First-principles data

NiPd2Be3 (P4/mmm)
functional: r2SCAN meta-GGA
bulk modulus: 191 GPa

BaHgO2 (P-6m2)
functional: r2SCAN meta-GGA
density: 6.65 g/cm³
energy above competing phases: 37 meV/atom
cohesive energy: 3.77 eV/atom

Ba2FeCrO8 (I-4)
functional: r2SCAN+U
remark: the magnetic order is undecided
largest atomic moment: 1.44 μB
magnetisation: 0.12 T
lead of parallel spins over the best other order: 0.0 meV per magnetic atom

Heusler ScNi2Ga
functional: DFT (PBE)
shear modulus: 49 GPa
Young's modulus: 131 GPa

Zn2Fe2O5 (P63/mmc)
functional: r2SCAN+U
net moment per magnetic atom with spins free to turn: 0.00 μB

PbHgMoO5 (C2/c)
functional: HSE06 hybrid DFT
calculated least direct gap: 3.94 eV

Tl2GeTe3 (C2/m)
functional: HSEsol
net moment: 0.00 μB/atom

Co2FeO4 (R-3m)
functional: r2SCAN, from the Fermi surface
mean plasma frequency: 0.84 eV

Ag2TcCl6 (Fm-3m)
functional: HSE06 hybrid DFT
calculated band gap: 2.56 eV

cubic K2LiAlF6, gap: HSE06, wavelength: 150, thickness: 500
functional: an independent-particle absorption spectrum (r2SCAN, shifted to HSE06's gap)
calculated height of the onset of absorption above the band gap: 0.41 eV
refractive index at 150 nm: 1.51
birefringence at 150 nm: 0.000
experimental value: K2LiAlF6 (phase not stated): refractive index 1.391 (single crystal, at 589 nm, in the basal plane)

KCoF3 (Pm-3m)
functional: r2SCAN+U
largest altermagnetic splitting: 0.06 eV
mean altermagnetic splitting: 0.010 eV
lead of the best altermagnetic order over the best other: 14.0 meV per magnetic atom

Mn2NiCu2 (C2/m)
functional: r2SCAN meta-GGA
volume: 12.2 Å³/atom

Tm2O2Te (P-3m1)
functional: r2SCAN meta-GGA
density: 9.16 g/cm³

SmZn2Ga2 (I4/mmm)
functional: r2SCAN meta-GGA
remark: 4f levels left out
calculated band gap: 0.00 eV

UO3 (P2/m)
functional: r2SCAN meta-GGA
bulk modulus: 48 GPa

CaMnRuSi2 (P4/nmm)
functional: r2SCAN meta-GGA
volume: 17.4 Å³/atom

Na2ZnSiO4 (Pc)
functional: r2SCAN meta-GGA
electronic permittivity by r2SCAN: 2.64

MnPtF6 (Fm-3m), transition: Néel
functional: r2SCAN+U fit to orders, mean field
mean-field Néel temperature by the fit to orders: 83 K

norsethite BaMg(CO3)2 (R-3m)
functional: r2SCAN+rVV10
energy of formation: -2.38 eV/atom
experimental value: formation enthalpy -2351 kJ/mol, or -2.437 eV/atom (powder, 298.15 K, temperature dependence of the solubility product)

LaPCl (P21/c)
functional: DD-r2SCANH with spin-orbit coupling
calculated band gap: 1.56 eV

Cs2LiAlF6 (P-3m1)
functional: r2SCAN meta-GGA
net moment: 0.00 μB/atom

BaCoOS (Cmcm)
functional: r2SCAN meta-GGA
spin polarisation of a current along its best direction: 0.0 %
largest altermagnetic splitting: 0.00 eV
mean altermagnetic splitting: 0.000 eV

CsKPdAs2 (Cmcm)
functional: r2SCAN meta-GGA
energy of formation: -0.66 eV/atom

CoMnSe2 (P-4m2)
functional: r2SCAN+rVV10
net moment: 0.00 μB/atom

LuOCl (Pmmn)
functional: G0W0 with spin-orbit coupling
calculated band gap: 7.15 eV

VTc2Si (Fm-3m)
functional: r2SCAN meta-GGA
net moment: 0.00 μB/atom

La2Au3Al5 (Ibam)
functional: r2SCAN meta-GGA
net moment: 0.00 μB/atom

U3Rh2PtZn3 (P-62m)
functional: r2SCAN meta-GGA
calculated band gap: 0.00 eV

PbB2O3F2 (P31m)
functional: r2SCAN+rVV10
bulk modulus: 85 GPa

Ti6Sb2H (P-4m2)
functional: r2SCAN meta-GGA
net moment: 0.48 μB/atom

NiO(OH) (Pmn21)
functional: r2SCAN+rVV10
energy of formation: -1.12 eV/atom
experimental value: NiO(OH) (phase not stated): formation enthalpy -391.2 kJ/mol (298 K)

SrFe(SO4)2 (C2/m)
functional: r2SCAN+U
density: 3.48 g/cm³
energy above competing phases: 16 meV/atom